First-principles data

## Sr2PbB3P3O15 [C2], +3% uniaxial strain along [100]
DFT (PBEsol) results
remark: doubtful
reciprocal of the direction-averaged inverse hole effective mass: 1.609 m_e

## AlGaN2 [R-3m]
HSE06 hybrid DFT results
mass density: 5.899 g cm⁻³
avg. NN distance rNN: 2.049 Å

## VTe2 (vanadium ditelluride) [P6_3mc], +0.75% biaxial strain in the (0001) plane
rev-vdW-DF2 results
volume: 25.3 Å3/atom
measured: unstrained VTe2 (C2/m): volume = 24.47 Å³/atom (diffraction)

## Zr4InBi [Cmmm], +1% biaxial strain in the (100) plane
MVS results
calculated bandgap energy: 0.00 eV